First-principles data

Calculations on HfZrW4 (space group F-43m) with DFT-PBEsol yield a mean atomic volume of 18.0 Å³ per atom.
Calculations on scandium aluminum nitride (Sc$_{3}$Al$_{2}$N$_{5}$) (space group C2/m) with DFT (LDA) yield an electron effective mass of 0.31 m₀.
With optB86b-vdW, we obtain for intermetallic PdPb$_{2}$ (space group I4/mcm) ((001) biaxial strain, ε = -1%) a density of states N(E) averaged over approximately E$_{F}$ ± 0.2 eV of 0.493 states/eV per atom, a total energy per atom referenced to zero strain of 1.739 meV per atom and a mean biaxial stress (tension positive) of -1.183 GPa.
With DFT (LDA), we obtain for LiNbO2 (space group P63/mmc) (-3.6% uniaxial strain along [0001], other dimensions held) a directionally averaged hole effective mass (harmonic mean) of 0.566 m₀.
Calculations on lutetium bismuth aluminum oxide (LuBiAl$_{2}$O$_{6}$) (space group P4/mmm) with DFT-PBE (remark: doubtful) yield a directionally averaged hole effective mass (harmonic mean) of 1.077 m₀.
With GW (G0W0@LDA), we obtain for Mo$_{2}$Se$_{3}$Te (space group P3m1) (+2.4% biaxial strain parallel to (0001), zero out-of-plane strain) a theoretical band gap of 0.75 eV. Experimentally, Mo2Se3Te (alloy, P63/mmc) has an optical gap of 1.42 eV (1 layer, photoluminescence peak).
Calculations on tantalum niobium boride (TaNbB$_{2}$) (space group Amm2) ([001]–[100] shear strain: +2.25%) with PET-OMAD-S (machine-learned potential) yield a total energy per atom referenced to zero strain of 3.049 meV per atom and a τ$_{shear}$ of 3.877 GPa.
Calculations on a nanosheet of Ga$_{4}$S$_{2}$SeTe with DFT-PBEsol (remark: doubtful) yield a VBM depth below vacuum of 5.56 eV.
With rSCAN, we obtain for molybdenum vanadium selenide (MoVSe$_{4}$) (space group P$\bar{6}$m2) ((0001) biaxial strain, ε = -2.25%) a net magnetic moment μ of 0.17 μB/atom.
Calculations on CdSnO2 (space group P4mm) with HSE06@PBE yield a theoretical band gap of 1.16 eV.
With DFT-PBE, we obtain for GeGa2Te4 (space group I-4m2) (on the lattice of GeSc2Te4) a density of states N(E) averaged over approximately E$_{F}$ ± 0.2 eV of 0.621 states/eV per atom.
Calculations on strontium niobium oxide (SrNb$_{2}$O$_{6}$) (space group P4/mmm) ((001) biaxial strain, ε = +2.25%) with DFT-PBEsol (remark: without LO-TO splitting) yield a highest optical phonon frequency at Γ of 867 1/cm.
With PW91, we obtain for alpha-Bi (remark: doubtful: the k-mesh, or the interpolation on it, may be too coarse) a density of states N(E) averaged over approximately E$_{F}$ ± 0.2 eV of 0.054 states/eV per atom.
Calculations on tetradymite-type Sb$_{2}$SeTe$_{2}$ (space group R$\bar{3}$m) with rev-vdW-DF2 yield a formation energy from the elements of -0.19 eV atom⁻¹.
With DFT-r2SCAN, we obtain for titanium tantalum niobium nitride (TiTa$_{2}$Nb$_{3}$N$_{6}$) (space group P3m1) ((0001) biaxial strain, ε = -1.6%) an out-of-plane strain normal to (0001) of 0.543 %.
Calculations on intermetallic Na$_{2}$Mg$_{5}$Sn$_{3}$ (space group I4/mmm) (+2.25% biaxial strain parallel to (001), zero out-of-plane strain) with DFT-PBEsol yield a density of states N(E) averaged over approximately E$_{F}$ ± 0.2 eV of 0.321 states/eV per atom, a total energy per atom referenced to zero strain of 4.158 meV per atom and a mean biaxial stress (tension positive) of 1.175 GPa.
With CHGNet 0.3.0 (machine-learned potential), we obtain for 4H-SrMnO3 (space group P63/mmc) (+0.8% uniaxial strain along [1-100]) (remark: not the ground state) a total energy per atom referenced to zero strain of 0.285 meV per atom and a σ$_{uniaxial}$ (tensile > 0) of 0.958 GPa.
With PET-OMat-S (machine-learned potential), we obtain for Br$_{3}$Cs$_{2}$F$_{3}$In$_{2}$ (space group R3m) ((0001) biaxial strain, ε = +1.2%) a mean atomic volume of 30.8 Å³ per atom.
Calculations on B$_{2}$Ga$_{3}$In$_{3}$N$_{8}$ (space group P3m1) with MACE-MPA-0 (machine-learned potential) yield a formation energy from the elements of -0.06 eV atom⁻¹.
With vdW-DF-C09, we obtain for gallium aluminum phosphide (Ga$_{4}$AlP$_{5}$) (space group R3m) a formation energy from the elements of -0.42 eV atom⁻¹.
Calculations on gold iodide (AuI) (space group P4$_{2}$/ncm) with r²SCAN+D3(BJ) yield a C$_{33}$ of 24.66 GPa, a C$_{44}$ of 9.09 GPa and a Poisson's ratio (Voigt–Reuss–Hill average) of 0.307.
With DFT-HSE06, we obtain for PbCl2 (space group Fm-3m) a theoretical band gap of 4.36 eV. As measured, PbCl2 (orthorhombic, Pnma) has a band gap of 4.88 eV (298 K).
With MACE-MPA-0 (machine-learned potential), we obtain for LiErSe2 (space group R-3m) (-1.2% biaxial strain in the (0001) plane) a total energy per atom referenced to zero strain of 2.293 meV per atom and a mean biaxial stress (tension positive) of -1.359 GPa.
Calculations on Pd3CoSe2Te2 (space group P3m1) (-1.2% biaxial strain in the (0001) plane) with DFT-PBE yield a density of states N(E) averaged over approximately E$_{F}$ ± 0.2 eV of 0.708 states/eV per atom, a total energy per atom referenced to zero strain of 2.045 meV per atom and a mean biaxial stress (tension positive) of -1.432 GPa.